Calculated properties

compound	symmetry	case	functional	remark	calculated band gap [eV]	expt.
C8H20Cu2I2N4S4	P-1, #2	(010) plane strained biaxially by +1.5%	DSH+SOC	-	4.92	-
C2MnN2S2	C2/m, #12	up-up-down spin configuration	LDA+U	-	2.35	C2MnN2S2 (C2/m): band gap = 4.2 eV (powder, diffuse reflectance)
NbO6Pb2Ta	P4/mmm, #123	pressurized to 12 GPa	DFT-HSE06	-	0.00	-
Ba2GeO6Sn	P4/mmm, #123	-	rSCAN	-	0.69	-
InPb3Pd2	Fmm2, #42	-	DFT-r2SCAN	-	0.00	-
Co4Nb5W	P4/mmm, #123	with the lattice vectors of Nb5WMo4	DFT-PBEsol	-	0.00	-
CsPbIBr2	Cmc21	-	AM05	-	2.77	-
Cd3MgSe4	C2/m, #12	-	DFT-HSE06	-	0.67	-
AlCa2NbO6	Fm-3m, #225	-	DFT (LDA)	-	3.03	-
pre-perovskite lead titanate	-	pressurized to 20 GPa	DFT-HSE06	-	2.53	-
AgIn2Sb	Amm2, #38	with the lattice vectors of In2AuSb	DFT-r2SCAN	-	0.00	-
HgPb3S2Se2	R3m, #160	-	r2SCAN0	-	2.06	-
Li5Sc4Zr	P4/mmm, #123	-	DFT-r2SCAN	-	0.00	-
C2CrHfN2Ti2	Cm, #8	29% unlike-species pairs, Cm ordering	DFT-HSE06	-	0.00	-
2H-vanadium ditelluride	-	with the lattice vectors of TaTe2	rVV10	-	0.00	-
AgAlSe4Sn	I-4, #82	-	DFT-PBEsol	-	0.98	AgAlSe4Sn (tetragonal): band gap = 1.85 eV
chalcopyrite MgSiP2	I-42d	-	B1WC	-	2.05	band gap = 2.2 eV
Hf3S5Se3Ti	P3m1, #156	-	r2SCAN+D3(BJ)	doubtful: the gap is so narrow that the bands may be crossed or inverted	0.07	-
BaSrFe2O6	P4/mmm	+6.75% shear strain between [001] and [100]	HSE12s	-	0.00	-
MnNiO7V2	C2, #5	-4.5% [001] uniaxial strain, lateral dimensions fixed	DFT-HSE06	not the ground state; doubtful: it relaxed to a cell whose proportions differ from the given one's by over 8%	2.98	-
Ag2GeS3	Cmc21	-	LC-ωPBE	-	6.91	band gap = 1.98 eV (optical absorption edge)
CdMgS4Zn2	R3m, #160	+1.5% biaxial strain parallel to (0001), zero out-of-plane strain	DFT-HSE06	-	2.74	-
bismuth diselenide	C2/m, #12	ε_[010] = -2.4%, uniaxial	HSE06+D3	-	1.26	-
hexagonal mercuric oxide	-	-	GW (G0W0 from HSE06)	-	2.60	HgO (montroydite, Pnma): band gap = 1.9 eV